CaSi2B2O8 in Pnma was studied in an optimally tuned hybrid, where its computed E_gap equals 9.68 eV. K4O(SO4) in I-4, no. 82 was studied in G0W0 with spin-orbit coupling, where its computed E_gap equals 3.95 eV. Within HSE06, Y2Te3 in C2/m, no. 12 is found to have a computed E_gap of 1.22 eV. YRu3B2 in P6/mmm, no. 191 was studied in r²SCAN, where its computed E_gap equals 0.00 eV. Experiment gives YRu3B2 (P6/mmm) a band gap of 0 eV (a metal, no gap). Ba3SbI3 in R3c, no. 161 was studied in r2SCAN+rVV10, where its computed E_gap equals 1.53 eV. Within r²SCAN, Rb2ThH6 in P-62m, no. 189 is found to have a computed E_gap of 3.88 eV. Th3Ga4 in Immm, no. 71 was studied in GGA-PBE, where its computed E_gap equals 0.00 eV. Within r²SCAN, KNiAs in Pnma is found to have a computed E_gap of 0.00 eV.